Simulation summary

InAlPSb (space group R3m, No. 160), uniaxially strained by +2% along [11-20], zero transverse strain / DFT (PBE) / average nearest-neighbor distance: 2.518 Å / smallest first-neighbour distance of indium: 2.634 Å / longest In–X distance (X = first-shell neighbor): 2.870 Å
CdHgS2 (space group Pmn21) / PBEsol+D3 / softest optical mode frequency at q = 0 (negative if unstable): 17.01 1/cm
CsNi2O3 (cesium nickel oxide) (space group C2/m, No. 12) / PBE+U / net magnetic moment μ: 0.00 μB/atom
antifluorite Be2C, -2.25% uniaxial strain parallel to [111] / PET-OMAD-S (machine-learned potential) / mean atomic volume: 6.6 A^3/atom; vs measured: unstrained Be2C (Fm-3m): volume = 6.77 Å³/atom (diffraction)
HfSSe (space group P3m1, No. 156) / PET-OMat-S+D3(BJ) (machine-learned potential) / softest optical mode frequency at q = 0 (negative if unstable): 99.85 1/cm
SiO2 (space group C2/c, No. 15), +0.8% equibiaxial strain in (010) / non-SCC DFTB (tight binding) / mean atomic volume: 14.2 A^3/atom; vs measured: unstrained SiO2 (C2/c): volume = 17.22 Å³/atom (diffraction)
Na2NCl (space group P-6m2, No. 187) / PET-MAD-S 1.6 (machine-learned potential) (remark: without LO-TO splitting) / highest optical phonon frequency at Γ: 1432 1/cm
ZnO (zinc oxide) (space group F-43m, No. 216) / GW (G0W0@PBE) / theoretical Eg (direct): 1.727 eV; vs measured: band gap = 3.27 eV (zinc blende)